Calculated properties

At the HSE06 hybrid DFT level, Ba₂InO₃F in P4/nmm, #129 shows a theoretical E_gap of 3.6 eV. As measured, it has a band gap of 4.28 eV (powder, diffuse reflectance).
According to PBE0, ZrPd₂O₆ in P3̄1m, #162 has a theoretical E_gap of 3.5 eV.
According to LC-ωPBE, Pb₄STe₃ in C2/m, #12 has a theoretical E_gap of 4.7 eV.
According to optB86b-vdW, Rh₃CuAl₂ in P4/mmm, #123 has a theoretical E_gap of 0.0 eV.
At the r2SCAN meta-GGA level, Fr₂CdTe₂ in Ibam, #72 shows a theoretical E_gap of 2.1 eV.
According to HISS, BaSrZnTeO₆ in Cm, #8 has a theoretical E_gap of 4.0 eV.
According to DD-r²SCANH, CsRb2InBr4 in P2/m (+3.6% uniaxial strain along [010], other dimensions held) has a theoretical E_gap of 5.4 eV.
At the AM05 level, La₂Pd₂GeAs in P6̄m2, #187 (at 4 GPa) shows a theoretical E_gap of 0.0 eV.
According to DSH, Cs₂K₂OIBr in I4mm, #107 has a theoretical E_gap of 4.6 eV.
According to HSE06 hybrid DFT, MgCdSnS₃ in P3m1, #156 has a theoretical E_gap of 1.2 eV.
At the DD-RSH-CAM level, NaLiSrBr₄ in Cm, #8 (at 3 GPa) shows a theoretical E_gap of 7.3 eV.
At the DFT (PBEsol) level, LuTaC2 in R-3m shows a theoretical E_gap of 0.0 eV.